{"formula": "NaBaZr2O6", "sg": "P4/mmm", "xc": "BEEF-vdW", "average DOS within approximately ±0.2 eV of the Fermi level [states/eV per atom]": 0.600}
{"formula": "In3AlNAs3", "sg": "Cm", "xc": "PET-OMat-S (machine-learned potential)", "lowest q = 0 optical phonon frequency ν_opt (minus sign if imaginary) [cm⁻¹]": 33.80}
{"formula": "Sn2GeSi5", "sg": "Cmm2", "xc": "DFT-PBEsol", "heat of formation [eV per atom]": 0.10}
{"formula": "Li2CuAs", "sg": "F-43m", "xc": "PET-OMat-S (machine-learned potential)", "cell volume per atom [Å3/atom]": 13.3}
{"formula": "CsZnSbCl6", "sg": "P312", "xc": "DD-RSH-CAM", "computed Eg (direct) [eV]": 5.773}
{"formula": "GaAl4AsSb4", "sg": "R3m", "xc": "DFT-r2SCAN", "remark": "without LO-TO splitting", "top zone-centre optical mode [cm⁻¹]": 359}
{"formula": "Ir3Rh", "sg": "Pm-3m", "xc": "DFT-PBEsol", "computed E_gap [eV]": 0.00}
{"formula": "Co2GeS4", "sg": "I-42m", "xc": "DFT-HSE06", "remark": "doubtful: it relaxed to a cell whose proportions differ from the given one's by over 8%", "electron band mass [m_0]": 1.45}
{"formula": "La3AuAl3Si2", "sg": "P-62m", "xc": "DFT-HSE06", "heat of formation [eV per atom]": -0.71}
{"formula": "MoNi", "sg": "P2_1/m", "xc": "DFT-HSE06", "heat of formation [eV per atom]": 0.11}
{"formula": "Ca2STe", "sg": "P4/mmm", "xc": "PET-OMAD-S+D3(BJ) (machine-learned potential)", "remark": "without LO-TO splitting", "top zone-centre optical mode [cm⁻¹]": 260}
{"formula": "Ba3Mg5Ge4", "sg": "P-43m", "xc": "SOGGA", "remark": "doubtful: it includes the strain energy of another functional's geometry", "enthalpy of mixing ΔH_mix from the Fm-3m end members Mg2Ge and Ba2Ge [meV/atom]": 71.83}
{"formula": "Lu2Tl2SSe3", "sg": "P3m1", "xc": "PET-OMAD-S (machine-learned potential)", "remark": "without LO-TO splitting", "top zone-centre optical mode [cm⁻¹]": 231}
{"formula": "TiTa2Sb", "sg": "P4_2/mmc", "case": "fixed TiV2Sb cell", "xc": "DFT-PBEsol", "phonon-limited basal-plane resistivity at room temperature [μΩ cm]": 64.86, "ρph(300 K) along c [μΩ cm]": 47.32, "electron-phonon coupling parameter": 0.762, "300 K electron mean free path [nm]": 2.079}
{"formula": "Fe6Pt4NiPd", "sg": "I4/mmm", "xc": "PBEsol+DMFT", "maximum PM-phase persistent d-shell moment [μ_B]": 2.660, "highest instantaneous on-site magnetic moment of the d electrons [μ_B]": 2.853}
{"formula": "hexagonal niobium diboride", "case": "(10-10) in-plane biaxial strain of +1.6%, no out-of-plane cell relaxation", "xc": "DFT-PBEsol", "average DOS within approximately ±0.2 eV of the Fermi level [states/eV per atom]": 0.350, "mean Fermi speed [10⁵ m/s]": 8.032, "strain energy Es [meV/atom]": 9.287, "average of the two in-plane principal stresses (tension taken as positive) [GPa]": 11.00}
{"formula": "ZrRhPdAg", "sg": "Pmmm", "xc": "PET-OMat-S (machine-learned potential)", "remark": "without LO-TO splitting", "top zone-centre optical mode [cm⁻¹]": 202}
{"formula": "Ca4N2HCl", "sg": "R-3m", "xc": "DFT-r2SCAN", "remark": "without LO-TO splitting", "top zone-centre optical mode [cm⁻¹]": 834}
{"formula": "SnSiO4", "sg": "I-4", "case": "+4.5% isotropic strain within the (001) plane", "xc": "MACE-MPA-0 (machine-learned potential)", "strain energy Es [meV/atom]": 7.803, "average of the two in-plane principal stresses (tension taken as positive) [GPa]": 1.591}
{"formula": "L12 CrPd3", "xc": "SevenNet-l3i5 (machine-learned potential)", "remark": "not the ground state; without LO-TO splitting", "top zone-centre optical mode [cm⁻¹]": 210}
{"formula": "Ti4Nb7Mo", "sg": "I4/mmm", "xc": "DFT-HSE06", "heat of formation [eV per atom]": 0.08}
{"formula": "CS14", "sg": "R-3m", "case": "under 6 GPa pressure", "xc": "HSE06+D3", "cell volume per atom [Å3/atom]": 20.1, "observed": "CS14 (R-3m) at ambient pressure: volume = 25.30 Å³/atom (diffraction)"}
{"formula": "Ag2MnSnS4", "sg": "I-42m", "xc": "DFT-HSE06", "remark": "doubtful", "hole effective mass (harmonic mean over directions) [m_0]": 4.557}
{"formula": "KLiSe", "sg": "P-6m2", "xc": "BLYP", "hole effective mass (harmonic mean over directions) [m_0]": 1.035}